DFT (LDA) predicts that Al4 As1 N2 P1 (Imm2) has an atomic volume of 19 Å³ per atom.
DFT-PBEsol gives Al1 Co1 (P213) an atomic volume of 12 Å³ per atom.
MACE-MPA-0+D3(BJ) (machine-learned potential) predicts that Bi4 S3 Te3 (P2/m) has an atomic volume of 30 Å³ per atom.
rigid-ion Morse (force field) gives O6 Sr2 Ti1 Zr1 (P4/mmm) an atomic volume of 13 Å³ per atom.
DFT-PBE gives AlInO3 (R-3c) (+2% biaxial strain in the (0001) plane) an atomic volume of 11 Å³ per atom.
DFT-PBE predicts that Ag1 Cl2 Cu1 (P4/mmm) has an atomic volume of 20 Å³ per atom.
DFT-PBEsol gives Ga2 N5 Sc3 (I4/mmm) an atomic volume of 11 Å³ per atom.
PET-OMat-S (machine-learned potential) predicts that C1 N4 Ta2 V3 (P3m1) ((10-10) plane strained biaxially by +1.2%) has an atomic volume of 10 Å³ per atom.
DFT-PBEsol gives Al1 K1 Te2 (I4/mcm) ((001) plane strained biaxially by +1%) an atomic volume of 32 Å³ per atom.
PET-OMat-S (machine-learned potential) gives Li2 O6 Ta1 V1 (R-3) an atomic volume of 10 Å³ per atom.
In the lab, Ni (Fm-3m) shows a volume of 10.94 Å³/atom (293 K, diffraction). DFT (LDA) predicts that Ni (Fm-3m) (spins ferromagnetic) has an atomic volume of 10 Å³ per atom.
In experiments on Si (Fd-3m), the volume is 20.02 Å³/atom (298 K, diffraction). PET-OMat-S (machine-learned potential) predicts that 4H-Si (P63/mmc) has an atomic volume of 20 Å³ per atom.
PET-OMat-S (machine-learned potential) gives Cu3 Ni1 (R-3m) an atomic volume of 11 Å³ per atom.
DFT-PBEsol predicts that Nb1 O8 Ti1 V2 (Pm) has an atomic volume of 16 Å³ per atom.
Experimentally, unstrained SiC (24-layer polytype, R3m) has a volume of 10.37 Å³/atom (diffraction). non-SCC DFTB (tight binding) gives 24R-SiC (-1.2% uniaxial deformation along [1-100]) an atomic volume of 10 Å³ per atom.
Measurements on BaCl2 (Fm-3m) find a volume of 32.95 Å³/atom (diffraction). DFT (LDA) predicts that fluorite-type BaCl2 has an atomic volume of 30 Å³ per atom.
PET-MAD-S 1.6 (machine-learned potential) gives C2 Mo1 Si1 (P3m1) an atomic volume of 12 Å³ per atom.
DFT-r2SCAN gives Ge2 Ti1 W1 (Pmm2) (-0.75% uniaxial deformation along [001]) an atomic volume of 16 Å³ per atom.
DFT-PBE predicts that Hf4 S7 Se1 (R3m) has an atomic volume of 24 Å³ per atom.
In experiments on Al2 Ti1 (Cmmm), the volume is 16.09 Å³/atom (diffraction). DFT-r2SCAN gives Al2 Ti1 (I4/mmm) an atomic volume of 16 Å³ per atom.
GFN1-xTB (tight binding) predicts that NbRu3O8 (Cmmm) (+2% biaxial strain in the (100) plane) has an atomic volume of 11 Å³ per atom.
DFT-PBEsol predicts that Fe2 Ni3 Pd1 Pt2 (Pmm2) (-1.5% uniaxial deformation along [001]) has an atomic volume of 12 Å³ per atom.
rVV10 predicts that Cd2 S1 Se1 (P4/mmm) has an atomic volume of 23 Å³ per atom.
Experiment gives unstrained W2 Zr1 (Fd-3m) a volume of 18.51 Å³/atom (diffraction). EAM (force field) predicts that W2 Zr1 (Fd-3m) ((001) plane strained biaxially by -2.4%) has an atomic volume of 18 Å³ per atom.
DFT-PBE predicts that Cd1 Se2 Zn1 (P63mc) has an atomic volume of 27 Å³ per atom.
Experiment gives unstrained SnS (Pnma) a volume of 24.54 Å³/atom (diffraction). MACE-MPA-0+D3(BJ) (machine-learned potential) predicts that beta-SnS (Cmcm) (-1% biaxial strain in the (100) plane) has an atomic volume of 23 Å³ per atom.
Measurements on Fe2 O3 (C2/c) find a volume of 10.07 Å³/atom (293 K, diffraction). rigid-ion Morse (force field) gives Fe2 O3 (R-3c) an atomic volume of 10 Å³ per atom.
PET-MAD-S 1.6 (machine-learned potential) predicts that Hf1 Si4 Ti3 (Pmc21) has an atomic volume of 15 Å³ per atom.
DFT (LDA) gives Al1 B3 N3 P1 (P3m1) an atomic volume of 8 Å³ per atom.
SevenNet-0+D3(BJ) (machine-learned potential) predicts that Ca1 O6 Sr1 Zr2 (Imm2) (at 5 GPa) has an atomic volume of 13 Å³ per atom.
DFT-PBE gives Co1 Cu2 Ti1 (Pmmm) an atomic volume of 13 Å³ per atom.
DFT-PBE gives B2 Hf1 Zr1 (P4/mmm) an atomic volume of 14 Å³ per atom.